Computed values

formula & symmetry & case & theory & remark & result & experiment \\
\hline
Ag$_{2}$NiSn & #6 & - & PW91 & - & mean atomic volume 17.5 A^3/atom & - \\
LiPbAlAs2 & Pmmm & - & DFT-LDA & doubtful & length of lattice vector b 4.608 Å & - \\
cadmium monoantimonide & #123 & - & DFT (r2SCAN) & doubtful & average Fermi velocity 10.36 10⁵ m/s & - \\
Co$_{3}$SeSn$_{2}$Te & #160 & - & DFT (PBEsol) & - & total magnetic moment per atom 0.09 μB per atom & - \\
AlIn$_{3}$PSb$_{3}$ & #160 & - & DFT-LDA & doubtful: the gap is so narrow that the bands may be inverted & electron effective mass 0.15 m_0 & - \\
B2 AlNi & - & biaxial ε$_{∥}$ = +4.5%, (111) plane & EAM (force field) & - & mean atomic volume 12.2 A^3/atom & unstrained AlNi (Pm-3m): volume 11.96 Å³/atom (diffraction) \\
Ir$_{2}$PtPdSi$_{4}$ & #6 & - & PET-MAD-S 1.6 (machine-learned potential) & - & bulk elastic modulus 180 GPa & - \\
MoRhAl & Pmmm & - & DFT (PBEsol) & - & DOS near E$_{F}$ (about ±0.2 eV) 1.066 states/eV per atom; average Fermi velocity 3.909 10⁵ m/s & - \\
ScIn$_{2}$GaO$_{6}$ & #148 & R$\bar{3}$-ordered, unlike-pair fraction 100% & DFT (PBE) & - & E$_{f}$ -2.08 eV atom⁻¹ & - \\
stannite copper zinc tin selenide & - & - & WC & - & computed band gap 0.00 eV & Cu2ZnSnSe4 (kesterite): band gap 1.0 eV (direct) \\
Co$_{3}$Ge$_{2}$ & #187 & uniaxial strain ε = +0.75% along [0001] & CHGNet 0.3.0 (machine-learned potential) & - & mean atomic volume 13.0 A^3/atom & - \\
Cs$_{2}$Ni$_{6}$O$_{7}$ & #58 & - & DFT (r2SCAN) & - & total magnetic moment per atom 0.00 μB per atom & - \\
Ga3AlO6 & Cm & - & DFT (PBEsol) & - & electron effective mass 0.25 m_0 & - \\
germanium(IV) selenide & #122 & - & DFT (PBE) & - & lattice constant a 6.066 Å; lattice parameter c 9.651 Å; density 4.312 g/cm^3; mean nearest-neighbour distance 2.402 Å & a = 5.731, c = 9.691 Å (powder X-ray diffraction); GeSe2 (amorphous): density 4.16 g/cm³ (293 K) \\
aluminium antimonide & #216 & uniaxial strain ε = -3% along [111] & DFT (PBE) & - & computed band gap 0.78 eV & unstrained AlSb (zincblende, F-43m): band gap 1.6 eV (0 K) \\
HMnSe$_{2}$ & #63 & - & PET-OMat-S (machine-learned potential) & - & frequency of the lowest Γ-point optical mode (negative values denote imaginary frequencies) -704.0 cm⁻¹ & - \\
Ta$_{2}$NbWO$_{8}$ & #44 & - & DFT (PBEsol) & - & mean atomic volume 11.5 A^3/atom & - \\
YScInN$_{3}$ & #65 & - & DFT-LDA & - & mean atomic volume 12.5 A^3/atom & - \\
ordered Ta$_{0.5}$Nb$_{0.5}$Al$_{3}$ & #65 & -2.25% (010) biaxial strain, out-of-plane dimension fixed & MACE-MPA-0 (machine-learned potential) & - & frequency of the lowest Γ-point optical mode (negative values denote imaginary frequencies) 142.5 cm⁻¹ & - \\
ordered Ge$_{0.7}$Si$_{0.3}$ & #160 & biaxial ε$_{∥}$ = -1.6%, (10$\bar{1}$0) plane & PET-OMat-S (machine-learned potential) & - & mean atomic volume 22.1 A^3/atom & - \\
Cs$_{3}$Cl$_{2}$Br & #71 & uniaxial strain ε = -1.2% along [100] & DFT (PBEsol) & - & computed band gap 4.48 eV & - \\
Li$_{2}$Pt & #191 & - & DFT (PBEsol) & doubtful & DOS near E$_{F}$ (about ±0.2 eV) 0.235 states/eV per atom & - \\
ordered Sr$_{0.5}$Ca$_{0.5}$H$_{2}$ & #36 & at 2 GPa & r2SCAN+D3(BJ) & - & computed lowest direct band-gap energy E$_{dir}$ 2.309 eV & - \\
Li$_{3}$PS$_{2}$Se$_{2}$ & #42 & - & DFT (PBE) & - & density 2.605 g/cm^3; mean nearest-neighbour distance 2.270 Å; lattice constant a 8.995 Å; length of lattice vector b 9.187 Å; lattice parameter c 8.449 Å; d$_{avg}$ (Li site to first-shell neighbours) 3.161 Å & - \\